Computed values

According to r²SCAN, a (100) film of TiMoSi2 (about 8 Å thick (on the ordered crystal's own axes), with Ta for the outermost Ti) has a mean density of states in a window of roughly ±0.2 eV centred on EF of 0.523 states/eV per atom.
According to GGA-PBEsol, neutral antisite Ga on the In sublattice (site 1 of 3) in trigonal In3Ga2AlN6 (P3m1, trigonal) (36-atom cell) has an average outward relaxation of the first-neighbor shell around the defect of -0.160 Å and a maximum displacement of a host atom from its unrelaxed position of 0.167 Å.
According to WC, a (001) film of Cr (about 10 Å thick, with Fe for the outermost Cr) (remark: doubtful) has a calculated Eg of 0.00 eV.
According to PBE+D3(BJ), 1T-TaS2 (P-3m1) has a mean atomic volume of 18.5 Å³/atom. Measurements on TaS2 (Fmm2) find a volume of 35.06 Å³/atom (diffraction).
At the optB88-vdW level, PtInGa (F-43m) shows a mean density of states in a window of roughly ±0.4 eV centred on EF of 0.441 states/eV per atom.
According to GGA-PBE, wurtzite GaN (P6_3mc, hexagonal) has a mean atomic volume of 11.8 Å³/atom. As measured, it has a volume of 11.52 Å³/atom (diffraction).
According to GGA-PBE, tetragonal YLuV2O8 (I-4, tetragonal) has a hole effective mass (harmonic mean over directions) of 2.193 m_0, a shear modulus (VRH average) of 58.51 GPa, a VRH Young's modulus of 154.5 GPa, a frequency of the highest optical mode at Γ in the computed cell of 807.5 1/cm, an alloy formation enthalpy from the I41/a parent compounds YVO4 and LuVO4 of 0.644 meV atom⁻¹ and a νH of 0.321.
At the LDA level, a sheet of rhombohedral InS (R3m, rhombohedral) (1 layer) shows an energy of cleavage of 0.26 J/m^2.
At the HSEsol level, the (001) NaCl-type YbS surface (14.1 Å film) (remark: 4f levels left out) shows a calculated Eg^dir of 2.784 eV.
According to GGA-PBEsol, Al at the Ge position (site 3 of 3) in a sheet of GeAs (5.56% Al) has an E_vac − EF of 5.35 eV.
According to GGA-PBEsol, Al at the Si position (site 4 of 6) in monoclinic Ge2Si3 (Cm, monoclinic) (1 in 18) has a cell length a of 13.03 Å, a b lattice parameter of 3.909 Å, a lattice parameter c of 9.603 Å, a mean dopant-site bond length (CN = 4) of 2.444 Å and a ΔV_atom/V_atom of 0.781 %.
According to revPBE, the (001) pyrite-type IrO2 surface (9.7 Å film) (remark: doubtful: it includes the strain energy of another functional's geometry) has an E_surf of 1.47 J/m^2.
According to LDA, Zr2CSn MAX phase has a mean density of states in a window of roughly ±0.2 eV centred on EF of 0.393 states/eV per atom.
According to PET-OMat-S (machine-learned potential), orthorhombic Th3Co3Sn2Pb (Amm2, orthorhombic) has a bulk modulus of 104 GPa.
According to HSE, a sheet of AlGa5Te5Se has an ionization potential (IP) of 5.70 eV.
At the MS2 level, the (100) orthorhombic FeTeSe surface (Pmn2_1, orthorhombic) (3.8 Å film) (remark: doubtful: it includes the strain energy of another functional's geometry) shows an E_surf of 1.15 J/m^2.
According to r²SCAN, Na2MoO4 (I41/amd) has a cell length a of 6.400 Å and a lattice parameter c of 9.057 Å.
At the GGA-PBEsol level, monoclinic TiMo2NiGe8 (Pm, monoclinic) shows an E_f of -0.22 eV per atom.
According to PBE+D3(BJ), a neutral S vacancy (6-fold site) in rhombohedral Sb2S3 (R-3m, rhombohedral) (35-atom cell, S-rich) has a formation energy E_f of 1.92 eV.
According to HSE06@PBE, a sheet of trigonal InGaSe2 (P-3m1, trigonal) (4 layers) has a conduction band minimum below the vacuum level of 4.21 eV.
According to PBE+D3(BJ), trigonal ZrTaS4 (P-3m1, trigonal) has a mean density of states in a window of roughly ±0.4 eV centred on EF of 0.317 states/eV per atom.
According to MACE-MPA-0 (machine-learned potential), Mg5HgSSe5 (Cm) has an E_f of -1.10 eV per atom.
At the GGA-PBEsol level, the (11-20) surface of wurtzite SiGe (P63mc) (5.9 Å film, hydrogen-capped) shows an ionization potential (IP) of 5.07 eV.
According to RPBE, the (0001) hexagonal FeRu3 surface (P6_3/mmc, hexagonal) (4.2 Å film) (remark: doubtful) has a mean density of states in a window of roughly ±0.2 eV centred on EF of 1.555 states/eV per atom.
According to HSE03, the (11-20) surface of PbSnSSe (R3m) (6.4 Å film) has an ionization potential (IP) of 4.57 eV.
At the GGA-PBEsol level, the (010) orthorhombic MnCoP surface (Pnma, orthorhombic) (6.8 Å film) shows an E_vac − EF of 4.64 eV.
According to MEAM (force field), MnFeCo (P3m1) has a shear modulus (VRH average) of 55.66 GPa, a VRH Young's modulus of 151.0 GPa, a C11 of 264.6 GPa, a C12 of 132.7 GPa, a C13 of 122.1 GPa and a C33 of 293.2 GPa.
According to LDA (VWN), the (111) cubic Zr3Cd surface (Pm-3m, cubic) (10.1 Å film) has a calculated Eg of 0.00 eV.
At the GGA-PBEsol level, the (10-10) trigonal RuCo surface (P-3m1, trigonal) (6.9 Å film) shows an E_vac − EF of 4.65 eV.
According to LDA, monoclinic InAlSbP (Cm, monoclinic) has a density of 4.631 g/cm3, a mean nearest-neighbour distance of 2.476 Å, a cell length a of 7.296 Å, a b lattice parameter of 12.67 Å, a lattice parameter c of 7.257 Å and a β (conventional cell) of 109.2 degrees.
At the GGA-PBEsol level, a neutral S vacancy (next to 1 Cd, 2 Mg and 1 Zn) in Cd2MgZnS3Te (Pm) (32-atom cell, from the pure elements) shows a formation energy E_f of 3.33 eV.
At the GGA-PBEsol level, the (100) orthorhombic LiTaO3 surface (Cmcm, orthorhombic) (13.2 Å film) shows an E_surf of 0.18 J/m^2.